First-principles data

1. SrHI3O9 in P21/c, r²SCAN-relaxed geometry: r2SCAN with independent particles and HSE06's gap, where absorption reaches 1 per μm calculated optical gap 4.59 eV
2. RbPSe6 in Pca21, cell and ions relaxed in r2SCAN+rVV10: r2SCAN+rVV10 with independent particles and HSE06's gap, where absorption reaches 1 per μm calculated optical gap 2.71 eV
3. rhombohedral cesium germanium tribromide in R3m, cell and ions relaxed in r2SCAN+rVV10: r2SCAN+rVV10 with independent particles and HSE06's gap, where absorption reaches 1 per μm calculated optical gap 1.64 eV
4. Cs2Cd3Te4 in Ibam, on the r2SCAN+rVV10 structure: G0W0 and the Wannier-Mott model, for the lowest exciton, which may be dark or indirect (remark: with the binding by the Wannier–Mott model) calculated optical gap 2.92 eV [measured: band gap 2.45 eV (direct)]
5. monoclinic hafnia, r²SCAN-relaxed geometry: G0W0 and the Bethe-Salpeter equation, for the lowest exciton, which may be dark or indirect calculated optical gap 5.61 eV [measured: band gap 5.8 eV (monoclinic)]
6. Hg3AsS4Cl in P63mc, on the r2SCAN structure: r2SCAN with independent particles and HSE06's gap, where absorption reaches 1 per μm (remark: by direct transitions alone, 0.42 eV above the indirect gap) calculated optical gap 2.75 eV [measured: optical gap 2.41 eV (taken as an indirect gap, at room temperature, from a Tauc plot of absorption, on a single crystal)]
7. lithium zinc nitride in F-43m, r²SCAN-relaxed geometry: G0W0 and the Wannier-Mott model, for the lowest exciton, which may be dark or indirect (remark: with the binding by the Wannier–Mott model) calculated optical gap 1.97 eV [measured: band gap 1.91 eV (at an unstated temperature)]
8. chalcopyrite ZGP, r²SCAN-relaxed geometry: r2SCAN with independent particles and G0W0's gap, where absorption reaches 1 per μm (remark: by direct transitions alone, 0.44 eV above the indirect gap) calculated optical gap 2.43 eV [measured: band gap 2.2 eV]
9. demicheleite-(Cl) (bismuth sulfide chloride), cell and ions relaxed in r2SCAN+rVV10: G0W0 and the Bethe-Salpeter equation, for the lowest exciton, which may be dark or indirect (remark: estimated for the indirect exciton, with the direct one at 2.71 eV) calculated optical gap 2.63 eV [measured: band gap 1.9 eV (powder)]
10. zincblende gallium(III) arsenide in F-43m, r²SCAN-relaxed geometry: r2SCAN with independent particles and HSE06's gap, where absorption reaches 1 per μm calculated optical gap 1.40 eV [measured: band gap 1.42 eV (300 K)]
11. chalcopyrite cadmium silicon arsenide, r²SCAN-relaxed geometry: r2SCAN with independent particles and HSE06's gap, where absorption reaches 1 per μm calculated optical gap 1.69 eV [measured: band gap 1.52 eV (chalcopyrite, 300 K, direct, undoped)]
12. orthorhombic perovskite SZO in Pnma, r²SCAN-relaxed geometry: G0W0 and the Bethe-Salpeter equation, for the lowest exciton, which may be dark or indirect calculated optical gap 5.33 eV